First-principles data

| Crystal | Symmetry | Case | Method | Remark | Result | lab value |
|---|---|---|---|---|---|---|
| TiO$_2$(B) | - | - | GGA-PBEsol | - | static k value 31 | TiO2 (rutile, P42/mnm): static permittivity = 96 |
| K$_2$SeBr$_6$ | Fm-3m | - | GGA-PBEsol | - | average volume per atom 31 A^3/atom | volume = 30.91 Å³/atom (diffraction) |
| KBiHf$_2$O$_6$ | Amm2 | at 8 GPa | PBE0@PBE | - | calculated band gap E$_g$ 6.1 eV | - |
| FeCoNi | P3m1 | -1% uniaxial strain along [0001] | LDA | - | calculated band gap E$_g$ 0.0 eV | - |
| Al$_3$As$_2$Sb | I-4m2 | -2% biaxial strain in the (001) plane | B3LYP | - | calculated band gap E$_g$ 2.4 eV | - |
| CuGaO$_2$ | Cmc2$_1$ | at 5 GPa | PBEsol+U | doubtful: so small a gap may close between the k-points | calculated band gap E$_g$ 0.1 eV | CuGaO2 (delafossite) at ambient pressure: optical gap = 3.6 eV (direct absorption edge) |
| AgNiAsCl | R3m | -0.75% biaxial strain in the (0001) plane | GGA-PBEsol | - | average volume per atom 17 A^3/atom | - |
| ZrMoN$_2$ | P-6m2 | +0.75% biaxial strain in the (0001) plane | GGA-PBEsol | - | cell parameter a 2.958 Å; c-axis length 5.786 Å; ρ 8.147 g/cm³; nearest-neighbor distance averaged over all atoms 2.197 Å; d$_{min}$(Mo–first shell) 2.154 Å; distance from Mo to its farthest first-shell neighbor 2.154 Å | - |
| VPbS$_2$ | P6$_3$/mmc | - | AM05 | - | average volume per atom 20 A^3/atom | - |
| NbWSSe$_3$ | P3m1 | - | PBE+D3(BJ) | - | E$_f$ -0.8 eV/atom | - |
| 1T-PtSe2 | P-3m1 | - | LDA (VWN) | - | density of electronic states g(E) within roughly 0.2 eV on either side of the Fermi level 0.249 states/eV per atom | - |
| KGdRu2S6 | P4/mmm | - | PET-OMat-S (machine-learned potential) | - | average volume per atom 20 A^3/atom | - |
| Pd$_3$GaBiS$_2$ | R-3m | +1.5% biaxial strain in the (10-10) plane | GGA-PBE | - | average volume per atom 20 A^3/atom | - |
| CuAu-ordered Ga$_{0.5}$Al$_{0.5}$As | - | - | AM05 | - | structural energy difference relative to the Cm form -5.67 meV per atom | - |
| InGa$_2$As$_3$ | P3m1 | - | GGA-PBEsol | - | ρ 5.403 g/cm³; nearest-neighbor distance averaged over all atoms 2.479 Å; cell parameter a 4.104 Å; c-axis length 10.09 Å; ⟨d⟩ from the As site to its 4 NNs 2.518 Å | - |
| Rb2AgSbO4 | P21/m | - | RPBE | - | calculated minimum direct band gap 1.300 eV | - |
| Mg$_2$CdIn$_2$SiO$_8$ | Cm | - | r²SCAN | - | cell parameter a 17.34 Å; lattice parameter b 3.289 Å; c-axis length 5.918 Å; ρ 5.423 g/cm³; nearest-neighbor distance averaged over all atoms 1.927 Å; angle β between the conventional lattice vectors a and c 97.11 ° | - |
| beta-Ti$_3$Au | Pm-3n | +1.6% biaxial strain in the (001) plane, other dimensions held | GGA-PBEsol | without LO-TO splitting | highest optical phonon frequency at Γ 309 cm⁻¹ | - |
| Ga$_4$TeSe$_2$S | P3m1 | - | PET-OMat-S+D3(BJ) (machine-learned potential) | - | average volume per atom 25 A^3/atom | - |
| YHf$_2$Zr | P-6m2 | at 1.5 GPa | LAK | - | density of electronic states g(E) within roughly 0.2 eV on either side of the Fermi level 0.791 states/eV per atom; average Fermi velocity 3.144 10⁵ m/s | - |
| BaCdAlSi$_2$ | P3m1 | - | MACE-MPA-0 (machine-learned potential) | - | bulk elastic modulus 44 GPa | - |
| Ta3VO10 | Pm | at 15 GPa | GGA-PBEsol | - | average volume per atom 12 A^3/atom | - |
| Ca$_2$FeH$_6$ | Fm-3m | on the lattice of Ca2OsH6 | GGA-PBE | - | bulk elastic modulus 41 GPa | - |
| AuIn | P4/mmm | +2% uniaxial strain along [001] | revPBE+D3(BJ) | - | softest optical mode frequency at q = 0 (negative if unstable) 73.94 cm⁻¹ | - |
| MgGeO$_2$ | Cm | - | rev-vdW-DF2 | - | ⟨d⟩ from the Mg site to its 3 NNs 2.072 Å | - |
| ZrTe$_2$ | P6$_3$/mmc | - | r2SCAN+rVV10 | - | average volume per atom 31 A^3/atom | - |
| Au$_3$Ag$_4$In$_5$ | P3m1 | -0.5% biaxial strain in the (0001) plane | PBE+D3(BJ) | - | lattice strain Δd/d$_0$ of the (0001) planes 0.418 % | - |
| MgCoO$_3$ | Pm-3m | - | PBE+U | doubtful | magnetic moment 0.5 μB/atom | - |
| orthorhombic La$_2$Ti$_2$O$_7$ | Cmc2$_1$ | -0.75% biaxial strain in the (001) plane | GGA-PBE | - | m$_e$* 2.13 m_0 | - |
| ordered Ga$_{0.5}$Al$_{0.5}$Sb | P3m1 | - | GGA-PBEsol | - | average volume per atom 29 A^3/atom | - |
| YCd | Pm-3m | on the lattice of YZn | r²SCAN | - | average Fermi velocity 3.671 10⁵ m/s | - |
| MgCd$_5$S$_3$Se$_3$ | P3m1 | - | SevenNet-0 (machine-learned potential) | - | average volume per atom 28 A^3/atom | - |